Calculated properties

| Compound | Symmetry | Case | Functional | Remark | Calculated band gap [eV] | experimental value |
|---|---|---|---|---|---|---|
| barium strontium magnesium oxide BaSr$_2$Mg$_3$O$_6$ | C2 | +1.5% shear strain between [100] and [010] | r²SCAN+D3(BJ)-ATM+SOC | - | 3.71 | - |
| C$_7$H$_6$N$_4$Se$_3$ | P$\bar{1}$ | on the lattice of C7H6N4S3 | AK13 | - | 1.81 | - |
| C8H7ClO2Ru | P-1 | - | B1WC | - | 3.95 | - |
| MnNi$_2$ intermetallic | P2$_1$/m | -1.5% uniaxial strain along [100] | HSE12s | - | 0.00 | - |
| niobium vanadium iodide NbVI$_6$ | P$\bar{3}$1m | +1.5% uniaxial strain along [11-20] | HSE06+D3(BJ) | - | 0.89 | - |
| MoPtSe$_2$Te$_2$ | P$\bar{3}$m1 | on the lattice of HfPtSe2Te2 | rev-vdW-DF2 | - | 0.00 | - |
| phi-AgIn$_2$ | - | -1.5% uniaxial strain along [001] | HSE06 | - | 0.00 | unstrained AgIn2 (C16, I4/mcm): band gap = 0 eV (a metal, no gap) |
| cesium rubidium iridium oxide CsRb$_2$IrO$_4$ | I$\bar{4}$m2 | - | HSE06 | - | 1.58 | - |
| Sr2BiI | R-3m | - | WC | - | 0.93 | - |
| Mg$_2$CdGeS$_4$ | Cm | +2% biaxial strain in the (001) plane | r2SCAN | - | 0.37 | - |
| C4H12F4O2S2Sn2 | P-1 | at 3 GPa | HISS+SOC | - | 5.38 | - |
| SnSTe | Pmna | - | HSE06 | - | 0.00 | - |
| GePb4C4Sn | I-4 | - | r2SCAN | - | 0.00 | - |
| In$_2$GaBN$_4$ | R3m | - | SG4 | - | 0.29 | - |
| TeSe$_3$O$_8$ | C2 | - | RS-DDH | - | 4.12 | - |
| ScAgV2O7 | C2 | - | MN12-SX | - | 3.54 | - |
| Hf$_5$TiC$_2$N$_4$ | C2/m | +0.5% biaxial strain in the (001) plane | PBEsol | - | 0.00 | - |
| Sn5STe4 | R3m | +3% biaxial strain in the (11-20) plane, other dimensions held | HSE06 | - | 0.21 | - |
| Mo$_2$Cu$_3$ intermetallic | P4/nmm | - | LDA | - | 0.00 | - |
| SiGe | P$\bar{6}$m2 | +1.5% biaxial strain in the (10-10) plane, other dimensions held | GFN1-xTB (tight binding) | doubtful: the gap is so narrow that the bands may be crossed or inverted | 0.10 | Si0.5Ge0.5 (alloy, amorphous): optical gap = 1.45 eV (film, hydrogenated a-Si,Ge:H, about 50 at.% Ge, glow discharge, Tauc plot) |
| CuGeF$_4$ | C2/c | at 3 GPa | HSE06 | - | 3.04 | - |
| CSe$_2$ | P4$_2$/mnm | - | rVV10 | - | 1.91 | - |
| Rh$_8$Cu intermetallic | I4/mmm | - | MS2 | - | 0.00 | - |
| cadmium zinc sulfide CdZn$_3$S$_4$ | I$\bar{4}$2m | - | PBEsol+D3(BJ) | - | 1.60 | Cd0.25Zn0.75S (alloy, P63mc): band gap = 3.2 eV (film, optical absorption) |
| PbGeAl2F10 | C2 | on the lattice of PbGeGa2F10 | DSH | - | 8.61 | - |
| Ga$_3$B$_4$As$_4$Sb$_3$ | R3m | - | r2SCAN | - | 0.00 | - |
| W4Ir3RhCo2 | C2 | - | rMS-RPBEl | - | 0.00 | - |
| Cd$_3$BeS$_2$Te$_2$ | Pm | - | LC-ωPBE | - | 6.11 | - |
| calcium molybdenum oxide CaMoO$_3$ | I4/mcm | on the lattice of SrMoO3 | WC | - | 0.00 | - |
| Mg$_3$Pt$_2$In$_2$ intermetallic | R$\bar{3}$m | on the lattice of Mg3Ni2In2 | r2SCAN | - | 0.00 | - |
| indium gold oxide In$_3$AuO$_6$ | P$\bar{1}$ | at 2 GPa | LDA | - | 1.07 | - |
| Ir2Ni4Ga2C | P4/mmm | - | SCAN+rVV10 | - | 0.00 | - |